Computed values

When Ca4BiSb3O14 (space group C2/m) is calculated with SOGGA11, the ΔEf is -1.66 eV/atom.
When HfRuFeGa (space group F-43m) is calculated with hybrid DFT (HSE06) (remark: doubtful: it includes the strain energy of another functional's geometry), the ΔEf is -0.28 eV/atom.
When gamma-InSe is calculated with PBEsol+D3, the ΔEf is -0.52 eV/atom. When it is measured, the formation enthalpy is -118 kJ/mol (at 298 K).
We ran DFT-PBEsol on Fe3Ru5Co2Ni4 (space group Amm2) (remark: doubtful) and found that its ΔEf is 0.10 eV/atom.